Simulation summary

Ta3In intermetallic [Pm-3n] was studied in PET-OMAD-S (machine-learned potential), where its formation energy equals 0.08 eV/atom. Experiment gives unstrained AuSn4 (Aea2) a volume of 24.84 Å³/atom (diffraction). eta-AuSn4 [Ccce] (-0.8% uniaxial strain along [100]) was studied in r2SCAN+SOC, where its volume equals 25.3 Å³/atom. cubic antiperovskite Ca3GeO [Pm-3m] was studied in PBEsol, where its lowest optical phonon at the zone centre (negative if imaginary) equals 102.8 cm⁻¹. Within DD-RSH-CAM, cesium yttrium sulfide (CsYS2) [P6_3/mmc] is found to have a calculated band gap of 3.81 eV. Within HSE06, SrPd2SiAs [I4mm] is found to have an elastic constant C33 of 162.7 GPa, an elastic constant C44 of 55.25 GPa, a Poisson's ratio (Hill average) of 0.295, a longitudinal speed of sound in a polycrystal of 4.803 km/s, a transverse speed of sound in a polycrystal of 2.590 km/s and an elastic Debye temperature of 323.0 K. Within r2SCAN, FeBiTe [P21/c] is found to have a volume of 21.7 Å³/atom. YRh3P [I4mm] was studied in mBEEF, where its volume equals 16.2 Å³/atom. Within HSE06, HfTaAg intermetallic [P4/nmm] is found to have a lowest optical phonon at the zone centre (negative if imaginary) of 72.05 cm⁻¹. Within r2SCAN, SrCaB4C4 [I422] is found to have a density of 3.216 g/cm³, a mean distance to the nearest neighbour of 1.791 Å, a lattice constant a of 5.377 Å, a lattice constant c of 7.819 Å, a mean distance from Ca to its 16 nearest neighbours of 2.834 Å and a mean distance from Sr to its 16 nearest neighbours of 2.834 Å. tungsten titanium molybdenum sulfide (WTiMo2S8) [P-6m2] was studied in rVV10, where its density of states within about 0.4 eV of the Fermi level equals 0.164 states/eV per atom, its shear modulus (Hill average) equals 30.93 GPa, its Young's modulus (Hill average) equals 78.27 GPa, its elastic constant C11 equals 193.1 GPa, its elastic constant C12 equals 56.89 GPa and its elastic constant C13 equals 12.69 GPa. Sn2Ge3SSe4 [R3m] was studied in PET-OMat-S (machine-learned potential) (remark: without LO-TO splitting), where its highest zone-center phonon equals 239 cm-1. Lu2Mn3NiGa4 intermetallic [C222] was studied in PBEsol (remark: not the ground state), where its magnetic moment equals 0.72 μB/atom. Within r2SCAN, Hg3S2Te [P6_3mc] is found to have a density of 7.561 g/cm³, a mean distance to the nearest neighbour of 2.604 Å, a lattice constant a of 4.339 Å, a lattice constant c of 21.37 Å and a mean distance from the Hg site to its 4 nearest neighbours of 2.667 Å. Within PBEsol, Hf3WAl2 [P-3m1] is found to have a lowest optical phonon at the zone centre (negative if imaginary) of 88.97 cm⁻¹. calcium iron tungsten oxide (Ca2FeWO6) [Fm-3m] was studied in r2SCAN, where its lowest optical phonon at the zone centre (negative if imaginary) equals -213.8 cm⁻¹. Within r2SCAN+D3(BJ), Zr3S3Se2Te [P3m1] (-0.8% biaxial strain in the (0001) plane) is found to have a volume of 24.6 Å³/atom. Ag2CdSnS3Se [Cm] was studied in HSE06, where its lattice constant a equals 8.271 Å, its lattice constant b equals 8.173 Å, its lattice constant c equals 7.324 Å, its density equals 5.042 g/cm³, its mean distance to the nearest neighbour equals 2.486 Å and its β of the conventional cell equals 124.2 °. ZrPtIn [P-62m] was studied in WC, where its formation energy equals -0.81 eV/atom. ordered Al2Sn0.5Si0.5Se [I-4] was studied in PBEsol (remark: doubtful), where its static dielectric constant equals 15.0. TaAlPbSrO6 [F-43m] was studied in PBEsol, where its shear modulus (Hill average) equals 105.7 GPa, its Young's modulus (Hill average) equals 266.6 GPa, its highest zone-centre vibration of the computed cell equals 841.6 cm⁻¹, its Poisson's ratio (Hill average) equals 0.261, its longitudinal speed of sound in a polycrystal equals 6.253 km/s and its transverse speed of sound in a polycrystal equals 3.554 km/s. CaPbSO6 [P312] was studied in HSE06, where its volume equals 12.3 Å³/atom. CaCu4Cd intermetallic [F-43m] was studied in HSE06, where its lowest optical phonon at the zone centre (negative if imaginary) equals 90.06 cm⁻¹. HgCd2S2Te [Imm2] was studied in HISS, where its calculated smallest direct gap equals 1.271 eV. ordered Hf0.5Ti0.5Se2 [Pmn2_1] was studied in PBEsol, where its formation energy equals -1.03 eV/atom.